Simulation summary

HSE12 run on monoclinic Sb2SeTe2 (P2/m), 2D sheet, 2-layer finished: calculated direct band gap = 0.877 eV; vs expt.: bulk Sb2SeTe2 (alloy, R-3m): band gap = 0.38 eV (4.2 K, infrared transmission)
r2SCAN+rVV10+SOC run on rhombohedral I2La2Pb (R-3m) finished: calculated direct band gap = 0.501 eV
HSE03 run on monoclinic S3Ta2 (110) surface (P21/m), thickness t = 5.7 Å finished: calculated direct band gap = 0.375 eV
r²SCAN run on CsCl-type cesium hydride (Pm-3m) finished: calculated direct band gap = 3.151 eV; vs expt.: CsH (Fm-3m): band gap = 4.4 eV (at zero pressure)
HISS run on KNaSe2Zn, (001)-cut slab, ca. 8 Å thick, in the ordered crystal's own setting, outermost Se sites occupied by Te finished: calculated direct band gap = 3.073 eV
HSE06 run on monoclinic BaBr2H4O2 (001) surface (C2/c), thickness t = 15.2 Å finished: calculated direct band gap = 5.598 eV
r2SCAN+SOC run on Ca3InN3 (P63/m), (0001) surface, 10.0 Å film finished: calculated direct band gap = 1.241 eV
r²SCAN run on monoclinic AlCdCuS3 (010) surface (Cm), thickness t = 7.6 Å finished: calculated direct band gap = 1.863 eV